DFT results

Measurements on ScNbO4 (P2/c) find an optical gap of 4.8 eV (from a fit with excitons, not a Tauc plot, at room temperature, by diffuse reflectance, on a powder). When monoclinic scandium orthoniobate (ScNbO4) (P21/c) is calculated with r2SCAN, the calculated VBM–CBM gap is 2.51 eV. When trigonal Mo3S4Te4Ti (P3m1) (+1% uniaxial deformation along [11-20]) is calculated with N12-SX, the calculated VBM–CBM gap is 0.00 eV. We ran r2SCAN+D3(BJ)-ATM on monoclinic HgO3Zn2 (C2/m) and found that its calculated VBM–CBM gap is 0.89 eV. When tetragonal Al3CaZn (I4mm) is calculated with BEEF-vdW, the calculated VBM–CBM gap is 0.00 eV. When orthorhombic AgGaSeTe (I212121) (keeping the AgInSeTe lattice) is calculated with r2SCAN, the calculated VBM–CBM gap is 0.50 eV. As measured, LaNiSn (Pnma) has a band gap of 0 eV (a metal, no gap). When tetragonal LaNiSn (P4/nmm) is calculated with MS2, the calculated VBM–CBM gap is 0.00 eV. In the lab, AuTa3 (Pm-3n) shows a band gap of 0 eV (A15, a metal, no gap). When A15 AuTa3 is calculated with HSE12s, the calculated VBM–CBM gap is 0.00 eV. When orthorhombic AgAsCsK (Ama2) is calculated with HSE06, the calculated VBM–CBM gap is 1.62 eV. When monoclinic Ag2CaSSiTe3 (Cm) is calculated with r2SCAN+rVV10, the calculated VBM–CBM gap is 1.60 eV. We ran HSE06 on SrLiBi (P-6m2) and found that its calculated VBM–CBM gap is 0.62 eV. When CoNiGa2 (P4/mmm) is calculated with HSE06, the calculated VBM–CBM gap is 0.00 eV. Experiment gives unstrained GeO2 (rutile, P42/mnm) a band gap of 4.6 eV. We ran DD-RSH-CAM on β-cristobalite-type germanium(IV) oxide (I-42d) ((001) in-plane biaxial strain of +3%, no out-of-plane cell relaxation) and found that its calculated VBM–CBM gap is 8.43 eV. We ran revPBE0 on monoclinic Ag2O4SiZn (Pc) ((001) in-plane biaxial strain of +3%, no out-of-plane cell relaxation) and found that its calculated VBM–CBM gap is 3.01 eV. We ran optB88-vdW on monoclinic CGe2PbSi3Sn (Pm) and found that its calculated VBM–CBM gap is 0.00 eV. As measured, unstrained ZnSe (wurtzite, P63mc) has a band gap of 2.83 eV (300 K, direct). When hexagonal zinc monoselenide (+1% uniaxial deformation along [1-100]) is calculated with GLLB-SC, the calculated VBM–CBM gap is 2.28 eV. We ran LDA on orthorhombic MoNb5 (Cmmm) and found that its calculated VBM–CBM gap is 0.00 eV.